First-principles data

formula & space group & system & theory & remark & calculated band-gap energy [eV] & experiment \\
\hline
LaNbO4 & P-4m2 & - & HSE06+D3(BJ) & - & 2.82 & LaNbO4 (C2/c): optical gap 4.35 eV (from a fit that allows for excitons, at an unstated temperature, by diffuse reflectance, on a powder) \\
tetragonal scandium niobate (ScNbO₄) & No. 115 & under 4 GPa pressure & LDA & - & 1.74 & ScNbO4 (monoclinic wolframite-type, P2/c) at ambient pressure: band gap 4.8 eV (powder, UV-vis diffuse reflectance) \\
orthorhombic phosphorus (P) & No. 64 & (010) in-plane biaxial strain of +2.4% & optB86b-vdW & - & 0.00 & unstrained P (black phosphorus, Cmce): band gap 0.3 eV (direct) \\
rhombohedral B₂NP & No. 160 & - & PBEsol & doubtful: the gap is so narrow that the bands may be crossed or inverted & 0.03 & - \\
orthorhombic Si₂GeO₆ & No. 21 & (001) in-plane biaxial strain of +2.25% & HSE06@PBE & - & 6.47 & - \\
hexagonal manganese sulfide (MnS) & No. 194 & under 7.5 GPa pressure & PBE & - & 0.00 & - \\
AuCl & I41/amd & - & PBE & - & 1.49 & - \\
orthorhombic NbRu₃O₈ & No. 65 & uniaxially strained by -4.5% along [100], zero transverse strain & LDA & - & 0.00 & - \\